Calculated properties

We ran PET-OMat-S (machine-learned potential) on CoGe2 (Cmce, #64) (biaxially strained by -1.5% in the (001) plane) and found that its lowest optical phonon at the zone centre (negative if imaginary) is 110.8 cm⁻¹.
When B2NP (R3m, #160) is calculated with PBEsol (remark: without LO-TO splitting), the highest zone-center phonon frequency is 987 cm⁻¹.
When Zn2SeTe (I-42d, #122) is calculated with TASK, the theoretical smallest direct gap is 2.615 eV. Experimentally, ZnSe0.5Te0.5 (alloy, F-43m) has a band gap of 2.12 eV.
We ran PBEsol on Al2S2Se (Imm2, #44) and found that its hole mass (harmonic mean over directions) is 0.767 m_e, its shear modulus (Hill average) is 20.54 GPa, its Young's modulus (Hill average) is 51.05 GPa, its Poisson's ratio (Hill average) is 0.243 and its longitudinal speed of sound in a polycrystal is 4.534 km/s.
When RaAlO6I (P312) is calculated with PET-MAD-S 1.6 (machine-learned potential), the lowest optical phonon at the zone centre (negative if imaginary) is 93.23 cm⁻¹.
When RuO4 (C2/c, #15) is calculated with MACE-MPA-0+D3(BJ) (machine-learned potential) (remark: without LO-TO splitting), the highest zone-center phonon frequency is 941 cm⁻¹.
We ran HSE06 on Sc3AlSi2 (Immm, #71) (sheared by +2.25% between the [100] and [010] axes) and found that its theoretical band gap is 0.00 eV.
We ran TPSSh on CoP2O6 (P-31m, #162) (remark: not the ground state) and found that its net magnetic moment is 0.33 μB per atom.
We ran PBEsol on La4Zr4Bi3Pb (I4mm, #107) and found that its longitudinal speed of sound in a polycrystal is 3.549 km/s, its transverse speed of sound in a polycrystal is 1.788 km/s and its elastic Debye temperature is 195.5 K.
When CaFe2O4-type SrIn2O4 (-1.2% [001] uniaxial strain) is calculated with HSE06, the theoretical band gap is 3.50 eV. As measured, unstrained SrIn2O4 (tunnel structure, Pnma) has a band gap of 3.6 eV.
When CuAu2AsS4 (I-42m, #121) is calculated with PBEsol, the volume is 20.3 Å³ per atom.
We ran AM05 on BaCu2GeS4 (P3121, #152) (3 GPa) and found that its volume is 20.3 Å³ per atom. Experimentally, BaCu2GeS4 (P31) at ambient pressure has a volume of 21.65 Å³/atom (diffraction).
We ran HSE06+D3(BJ) on In2Ga2S3Se (R3m, #160) and found that its elastic constant C13 is 14.62 GPa, its elastic constant C33 is 49.03 GPa, its elastic constant C44 is 12.87 GPa and its Poisson's ratio (Hill average) is 0.259.
We ran PBEsol on Sc2TiN3 (Immm, #71) and found that its volume is 10.4 Å³ per atom.
We ran HSE06 on CoAl4 (R-3m, #166) (remark: doubtful: the run may have ended in a false, metastable or unconverged electronic or spin state) and found that its volume is 14.8 Å³ per atom.
We ran r²SCAN on Ba2LaVO6 (Fm-3m, #225) and found that its density is 6.119 g/cm³, its mean distance to the nearest neighbour is 2.158 Å, its lattice constant a is 8.474 Å and its mean distance from the La site to its 6 nearest neighbours is 2.348 Å.
When Ni2GeO4 (Fd-3m) is calculated with optB86b-vdW, the largest spin moment on one atom is 1.551 μB. In experiments on Ni2GeO4 (Fd-3m), the ordered moment is 2.2 μB (spinel, for Ni, neutron diffraction).
We ran MACE-MPA-0 (machine-learned potential) on V5Pd (Cmmm, #65) and found that its formation energy is -0.09 eV per atom.
We ran HSE06 on CaZrGa (P4/nmm) and found that its lowest optical phonon at the zone centre (negative if imaginary) is 109.8 cm⁻¹.
When TiPtAu2 (P4/mmm) is calculated with HSE06, the bulk modulus is 162 GPa.
When Pd4Se3S5 (P3m1) is calculated with r2SCAN+D3(BJ), the density is 6.256 g/cm³, the mean distance to the nearest neighbour is 2.420 Å, the lattice constant a is 7.258 Å, the lattice constant c is 4.788 Å, the mean distance from Se to its 3 nearest neighbours is 2.494 Å and the mean distance from S to its 3 nearest neighbours is 2.411 Å.
We ran PET-MAD-S 1.6+D3(BJ) (machine-learned potential) on RaAlInBr6 (R3, #146) and found that its volume is 37.3 Å³ per atom.
When Rb2Ra2O3 (C2/m) is calculated with PBEsol, the shear modulus (Hill average) is 13.41 GPa, the Young's modulus (Hill average) is 34.51 GPa, the Poisson's ratio (Hill average) is 0.287, the longitudinal speed of sound in a polycrystal is 2.725 km/s, the transverse speed of sound in a polycrystal is 1.490 km/s and the elastic Debye temperature is 166.2 K.
When IrIn6 (P4/mmm, #123) (biaxially strained by -1% in the (001) plane) is calculated with PBEsol (remark: without LO-TO splitting), the highest zone-center phonon frequency is 163 cm⁻¹.
When Sr3CaS3O (P4/mmm, #123) is calculated with SG4, the volume is 23.8 Å³ per atom.
When KNa2RbAg2Bi2 (Pm, #6) is calculated with PBEsol, the transverse speed of sound in a polycrystal is 1.163 km/s and the elastic Debye temperature is 122.3 K.
When As4O5 (P21/m, #11) is calculated with HSE06+D3(BJ) (remark: doubtful), the hole mass (harmonic mean over directions) is 3.431 m_e.
When VNi2Ga (Fm-3m) is calculated with PET-OMat-S (machine-learned potential), the lowest optical phonon at the zone centre (negative if imaginary) is 129.8 cm⁻¹.
We ran r²SCAN on AgCuCdGeSe2S2 (C2) and found that its mean distance from Se to its 4 nearest neighbours is 2.527 Å and its mean distance from S to its 4 nearest neighbours is 2.413 Å.
When hexagonal ZrO (+0.8% [1-100] uniaxial strain) is calculated with HSE06, the theoretical band gap is 0.00 eV.
When face-centered cubic Pt (biaxially strained by +2.25% in the (111) plane) is calculated with r2SCAN+SOC, the density of states within about 0.2 eV of the Fermi level is 1.511 states/eV per atom, the mean Fermi velocity is 4.198 10⁵ m/s, the Drude plasma energy (mean over directions) is 7.511 eV, the Drude plasma energy (in the basal plane) is 7.187 eV, the Drude plasma energy (along c) is 8.121 eV and the resistivity times mean free path, ρλ (mean over directions) is 4.498 10⁻¹⁶ Ω m². When unstrained Pt (Fm-3m) is measured, the plasma energy is 5.15 eV (Drude fit by eye to infrared optical constants) and the plasma energy is 6.6 eV (300 K, infrared Drude fit).
When Ti4SiSn (C2/m) is calculated with PBEsol, the resistivity at 300 K is 51.9 μΩ cm.